γ-silicon nitride (space group Fd-3m), at 16 GPa by revPBE => theoretical E_gap 3.48 eV [experiment: Si3N4 (γ, spinel, Fd-3m) at ambient pressure: band gap = 5.05 eV (direct)]
Nb2CoInS2 (niobium cobalt indium sulfide) (space group Pm) by GGA-PBEsol => N(E) within ~0.2 eV of EF 0.471 states/eV per atom
CsAu2Br3 (cesium gold bromide) (space group Cmcm) by HSE06@PBE => theoretical minimum direct band gap 2.377 eV
RuO2 (space group P42/mnm), +1.2% biaxial strain in the (001) plane by GGA-PBEsol => N(E) within ~0.2 eV of EF 0.611 states/eV per atom, energy relative to the unstrained structure 3.467 meV atom⁻¹, half-trace of the in-plane stress tensor (compression negative) 4.743 GPa
F3 I1 Sn2 (space group Cmcm), uniaxial strain ε = +0.5% along [100] by LDA => theoretical E_gap 2.19 eV
As2 Ga1 In2 P1 (space group P-4m2), +2% biaxial strain parallel to (001) by PET-MAD-S 1.6+D3(BJ) (machine-learned potential) => atomic volume 25.6 Å^3/atom
Pt2 Se4 Te2 V1 (space group C2/m) by GGA-PBEsol => lattice parameter a 6.635 angstrom, lattice parameter b 11.15 angstrom, unit-cell parameter c 5.312 angstrom, ρ 8.564 g cm⁻³, average nearest-neighbor distance 2.544 angstrom, angle between the a and c axes of the conventional cell 93.00 deg
S4 Se2 Sn3 (space group P3m1), +2.4% biaxial strain parallel to (0001) by MACE-MPA-0+D3(BJ) (machine-learned potential) => atomic volume 24.3 Å^3/atom
intermetallic PdIn (space group Pm-3m), at 7.5 GPa by GGA-PBE => theoretical E_gap 0.00 eV [experiment: PdIn (B2, Pm-3m) at ambient pressure: band gap = 0 eV (a metal, no gap)]
Sc3BPb (space group Pm-3m) by PET-OMAD-S (machine-learned potential) => atomic volume 19.8 Å^3/atom [experiment: volume = 19.75 Å³/atom (diffraction)]
cubic K2SiF6 (space group Fm-3m), +3% biaxial strain in the (001) plane by r²SCAN => lowest ω_opt(Γ) (< 0 if imaginary) 44.37 cm⁻¹, relative permittivity εr (electronic contribution, averaged over directions) 1.837, zero-frequency electronic refractive index (directional average) 1.355, birefringence n∥ − n⊥ relative to the optic axis -0.003 [experiment: unstrained K2SiF6 (I1_1 type, Fm-3m): refractive index = 1.3391 (at 589 nm)]
NaLaAg2Zn2 (space group Cm) by GGA-PBE => atomic volume 22.5 Å^3/atom
Sr2SnTiO6 (strontium tin titanium oxide) (space group P4/mmm) by SCAN (remark: doubtful: it includes the strain energy of another functional's geometry) => enthalpy of formation -3.00 eV atom⁻¹
Cd4HgS5 (cadmium mercury sulfide) (space group R3m) by PET-OMat-S (machine-learned potential) => Voigt–Reuss–Hill shear modulus 17.75 GPa, VRH Young's modulus 47.87 GPa, elastic stiffness c11 82.22 GPa, elastic stiffness c12 40.60 GPa, elastic stiffness c13 35.21 GPa, elastic stiffness c33 86.78 GPa
In2Ga2SSe3, sheet by LDA => theoretical E_gap 1.66 eV
B1 In1 N2 (space group P3m1) by r²SCAN => theoretical E_gap 1.19 eV